Task: estimate the r2SCAN meta-GGA result for α-YAl3.
Answer: modulus of elasticity in shear 45 GPa and modulus of elasticity in tension 112 GPa

Q: What does DFT (PBE) give for NaLuS2 (space group R-3m)?
A: The modulus of elasticity in shear is 32.2 GPa and the modulus of elasticity in tension is 79 GPa.

Task: estimate the DFT (PBE) result for cubic ScPt2Al (space group Fm-3m, No. 225).
Answer: modulus of elasticity in shear 15.5 GPa and modulus of elasticity in tension 45 GPa

Q: What does r2SCAN meta-GGA give for FeNiSi2 (space group R3)?
A: The modulus of elasticity in shear is 123 GPa and the modulus of elasticity in tension is 312 GPa.

Q: What does r2SCAN+rVV10 give for orthorhombic TlAgS2 (space group Pna21, No. 33)?
A: The modulus of elasticity in shear is 11.6 GPa and the modulus of elasticity in tension is 32.6 GPa.

Task: estimate the r2SCAN meta-GGA result for orthorhombic Li2TiO3 (space group Immm, No. 71).
Answer: modulus of elasticity in shear 99 GPa and modulus of elasticity in tension 239 GPa

Q: What does r2SCAN+rVV10 give for trigonal Bi2Te3 (space group P-3m1, No. 164)?
A: The modulus of elasticity in shear is 15 GPa and the modulus of elasticity in tension is 37 GPa.
In experiments on Bi2Te3 (R-3m), the shear modulus is 18 GPa (polycrystal, 300 K, resonant ultrasound) and the Young's modulus is 47 GPa (polycrystal, 300 K, resonant ultrasound).

Task: estimate the r2SCAN+rVV10 result for Cd13Sb10 (space group P-1).
Answer: modulus of elasticity in shear 21 GPa and modulus of elasticity in tension 55 GPa

Q: What does r2SCAN+rVV10 give for LiReO4 (space group R-3)?
A: The modulus of elasticity in shear is 5 GPa and the modulus of elasticity in tension is 11 GPa.

Q: What does r2SCAN+rVV10 give for Tl2BaHgSe4 (space group I222)?
A: The modulus of elasticity in shear is 21 GPa and the modulus of elasticity in tension is 54 GPa.

Task: estimate the DFT (PBE) result for tetragonal Er3Mg2 (space group I4/mmm, No. 139) (spin polarization neglected).
Answer: modulus of elasticity in shear 21 GPa and modulus of elasticity in tension 54 GPa

Task: estimate the r2SCAN meta-GGA result for rhombohedral NaZn4As3 (space group R-3m, No. 166).
Answer: modulus of elasticity in shear 30 GPa and modulus of elasticity in tension 74 GPa

Q: What does r2SCAN+U give for α-Al2O3 (space group R-3c, No. 167)?
A: The modulus of elasticity in shear is 165 GPa and the modulus of elasticity in tension is 407 GPa.
In the lab, Al2O3 (R-3c) shows a shear modulus of 162 GPa (corundum) and a Young's modulus of 400 GPa (corundum, ceramic, sintered).

Q: What does r2SCAN meta-GGA give for Sc4Ru7Si2As4 (space group I4/mmm)?
A: The modulus of elasticity in shear is 108 GPa and the modulus of elasticity in tension is 271 GPa.

Task: estimate the r2SCAN meta-GGA result for rhombohedral Li8Pb3 (space group R-3m, No. 166).
Answer: modulus of elasticity in shear 21.8 GPa and modulus of elasticity in tension 52 GPa

Q: What does r2SCAN meta-GGA give for hexagonal Hf6OsSb2 (space group P-62m, No. 189)?
A: The modulus of elasticity in shear is 62 GPa and the modulus of elasticity in tension is 162 GPa.

Q: What does r2SCAN meta-GGA give for orthorhombic Sc3MnC4 (space group Immm, No. 71)?
A: The modulus of elasticity in shear is 132.2 GPa and the modulus of elasticity in tension is 314 GPa.

Task: estimate the r2SCAN meta-GGA result for hexagonal Cr2Be3B (space group P63/mmc, No. 194) (spin polarization neglected).
Answer: modulus of elasticity in shear 210 GPa and modulus of elasticity in tension 484 GPa

Q: What does r2SCAN meta-GGA give for rhombohedral Mg2Ni3O5 (space group R-3m, No. 166)?
A: The modulus of elasticity in shear is 115 GPa and the modulus of elasticity in tension is 288 GPa.

Q: What does r2SCAN meta-GGA give for hexagonal CsNaS (space group P63/mmc, No. 194)?
A: The modulus of elasticity in shear is 13 GPa and the modulus of elasticity in tension is 32 GPa.

Task: estimate the r2SCAN meta-GGA result for tetragonal MnPt2Zn (space group P4/mmm, No. 123).
Answer: modulus of elasticity in shear 71.3 GPa and modulus of elasticity in tension 190 GPa

Task: estimate the r2SCAN meta-GGA result for orthorhombic LiAlGeO4 (space group Imma, No. 74).
Answer: modulus of elasticity in shear 102.9 GPa and modulus of elasticity in tension 255 GPa

Q: What does r2SCAN meta-GGA give for LiMgAlF6 (space group P-31c)?
A: The modulus of elasticity in shear is 59.8 GPa and the modulus of elasticity in tension is 148 GPa.

Task: estimate the r2SCAN+rVV10 result for monoclinic Mg3MnTe4 (space group Pm, No. 6).
Answer: modulus of elasticity in shear 11 GPa and modulus of elasticity in tension 29 GPa

Q: What does DFT (PBE) give for rhombohedral NaNO3 (space group R3m, No. 160)?
A: The modulus of elasticity in shear is 8.7 GPa and the modulus of elasticity in tension is 23 GPa.
In experiments on NaNO3 (nitratine, R-3c), the shear modulus is 12 GPa (single crystal, 298 K, isotropic average).

Q: What does r2SCAN+rVV10 give for rhombohedral Li2EuBe2Ge2 (space group R-3m, No. 166)?
A: The modulus of elasticity in shear is 54.6 GPa and the modulus of elasticity in tension is 124 GPa.

Task: estimate the r2SCAN meta-GGA result for tetragonal BaSrCu4O4 (space group I-4m2, No. 119).
Answer: modulus of elasticity in shear 25 GPa and modulus of elasticity in tension 68 GPa

Q: What does r2SCAN+rVV10 give for monoclinic Na2Ti2TeO8 (space group C2/m, No. 12)?
A: The modulus of elasticity in shear is 29 GPa and the modulus of elasticity in tension is 78 GPa.

Q: What does r2SCAN+rVV10 give for RbCoO2 (space group Cmcm)?
A: The modulus of elasticity in shear is 17.1 GPa and the modulus of elasticity in tension is 44.9 GPa.

Task: estimate the DFT (PBE) result for rhombohedral Mg2VB6 (space group R-3m, No. 166).
Answer: modulus of elasticity in shear 152 GPa and modulus of elasticity in tension 351 GPa

Q: What does r2SCAN meta-GGA give for tetragonal GdCrRu4Si3 (space group P4/nmm, No. 129)?
A: The modulus of elasticity in shear is 100 GPa and the modulus of elasticity in tension is 254 GPa.

Task: estimate the r2SCAN+rVV10 result for cubic TlMgCl3 (space group Pm-3m, No. 221).
Answer: modulus of elasticity in shear 23.2 GPa and modulus of elasticity in tension 59 GPa